Crystal; Space group; Case; measured; Theory; Remark; Result
ordered Sc0.75Ga0.25N; No. 123; +2.4% shear strain between [100] and [001]; -; PBE0; -; calculated min. direct gap 1.919 eV
Pb2RuSnO6; I4/m; -; -; SCAN; -; magnetic moment 0.00 Bohr magnetons per atom
ordered In0.5Ga0.5Se0.25Te0.75; No. 42; -; -; r2SCAN+rVV10; -; calculated band gap 0.45 eV
WMoTe4; -; sheet; -; WC; -; workfunction 4.46 eV
CdAs; No. 61; +1.6% biaxial strain in the (001) plane, other dimensions held; -; HSE06@PBE; doubtful: the step to a band edge, which was taken from another method's bands, may not hold here; calculated band gap 0.50 eV
ordered Al0.5Ga0.5P; No. 156; -2% biaxial strain in the (0001) plane; -; GGA-PBE; -; perpendicular strain ε⊥ along the (0001) normal 0.895 %
Re2Mn4O9; No. 165; -; -; PBE+U; -; "length of lattice vector a 5.410 Å; unit-cell parameter c 13.88 Å"
TaCuAl10; No. 148; +2% uniaxial strain along [0001]; -; GGA-PBEsol; -; atomic volume 15.8 Å³ per atom
stishovite (SiO2); P42/mnm; +3.6% shear strain between [100] and [001]; -; non-SCC DFTB (tight binding); -; "E_strained − E_unstrained 8.517 meV/atom; σ_shear 10.12 GPa"
ordered Hg0.2Cd0.8S; No. 160; -; -; Stillinger-Weber (force field); -; lowest q = 0 optical phonon frequency ν_opt (minus sign if imaginary) 44.42 cm-1
WReS4; No. 187; -; -; rev-vdW-DF2; -; "length of lattice vector a 3.182 Å; unit-cell parameter c 12.21 Å; crystallographic density Dx 7.731 g/cc; average distance from each atom to its closest neighbor 2.411 Å"
CdCl2; No. 166; +4.5% shear strain between [0001] and [1-100]; -; PBE+D3(BJ); -; lowest q = 0 optical phonon frequency ν_opt (minus sign if imaginary) 123.6 cm-1
Co5PtNi4; No. 156; -; -; GGA-PBEsol; -; atomic volume 11.1 Å³ per atom
Dy2MnP2; No. 63; -; -; GGA-PBE; -; atomic volume 19.8 Å³ per atom
BC2As; No. 25; -; -; GGA-PBEsol; -; "DOS within ~0.2 eV of EF 0.020 states/eV per atom; GH 206.1 GPa; VRH-averaged elastic modulus E 476.1 GPa; Poisson's ratio (Hill) 0.155; Vickers hardness (empirical model) 31.12 GPa; longitudinal wave speed cL in a polycrystal 10.09 km s⁻¹"
Ti3VO8; No. 12; +3% uniaxial strain along [010]; -; r2SCAN meta-GGA; -; maximum local spin moment 0.960 Bohr magnetons
CdI2-type HfS2; -; -; band gap 1.7 eV; HSE03; -; calculated band gap 1.44 eV
ordered Hg0.5Zn0.5S; No. 156; +2% biaxial strain in the (11-20) plane; -; GGA-PBEsol; -; "E_strained − E_unstrained 5.699 meV/atom; mean biaxial stress (tension positive) 2.138 GPa"
RbC8; No. 191; -; -; DFT-LDA; -; "length of lattice vector a 4.933 Å; crystallographic density Dx 2.596 g/cc; average distance from each atom to its closest neighbor 1.610 Å; distance from carbon to the closest atom in its first coordination shell 1.424 Å; longest C–neighbour distance in the first coordination sphere 1.425 Å"
Sb2Ge2S5; -; sheet; -; DFT-LDA; -; ionisation energy 5.58 eV
Nb2CN; No. 123; +2.25% shear strain between [110] and [001]; -; GGA-PBE; -; "average band velocity magnitude at EF 7.885 10⁵ m/s; E_strained − E_unstrained 2.395 meV/atom; σ_shear 3.064 GPa"
ordered AlP0.5As0.5; No. 160; -2.4% biaxial strain in the (0001) plane; -; GGA-PBEsol; -; "E_strained − E_unstrained 13.96 meV/atom; mean biaxial stress (tension positive) -4.417 GPa"
TiTaO4; No. 115; on the lattice of YTaO4; -; GGA-PBE; -; "DOS within ~0.2 eV of EF 0.617 states/eV per atom; spin polarization around the Fermi energy 87.75 %; maximum local spin moment 0.687 Bohr magnetons"
B3 BeS; -; -3% uniaxial strain along [001], other dimensions held; -; r2SCAN meta-GGA; -; "lowest q = 0 optical phonon frequency ν_opt (minus sign if imaginary) 588.2 cm-1; mean electronic dielectric constant ε∞ 4.994; directionally averaged long-wavelength refractive index 2.235; Δn (ne − no) -0.019"